EAM (force field) run on TiFe5Co6 (space group P2/m, #10) finished: polycrystalline shear modulus in the Voigt-Reuss-Hill approximation = 68.39 GPa, modulus of elasticity (Hill average) = 182.4 GPa, ν_VRH = 0.334, polycrystalline longitudinal sound velocity = 5.841 km s⁻¹, transverse acoustic velocity v_T in polycrystalline form = 2.917 km s⁻¹, Debye temperature from elastic constants = 429.0 K
PBEsol run on ordered Ge0.5Si0.5O2 (space group C2/c, #15) finished: electron effective mass m* = 0.51 m₀
PBEsol run on RuCoNi2 (space group F-43m, #216) (remark: doubtful) finished: density of states N(E) averaged over approximately E_F ± 0.2 eV = 1.577 states/eV per atom
MACE-MPA-0 (machine-learned potential) run on Ge3Si (space group C2/m) (remark: without LO-TO splitting) finished: highest phonon wavenumber at q = 0 (without LO–TO splitting) = 409 1/cm
PBEsol run on Ru2WVO8 (space group Cmmm) finished: min. optical phonon freq. at Γ (imag. as negative) = 127.9 1/cm
PBEsol run on K2MnF6 (space group Fm-3m, #225) finished: highest spin magnetic moment among all atomic sites = 2.692 μ_B
PBE run on Ir (space group Im-3m, #229) finished: atomic volume = 15 Å³/atom; vs experiment: Ir (Fm-3m): volume = 14.15 Å³/atom (diffraction)
HSE06@PBE run on AlGa2P2As (space group I-4m2, #119) finished: calculated minimum direct band gap = 2.203 eV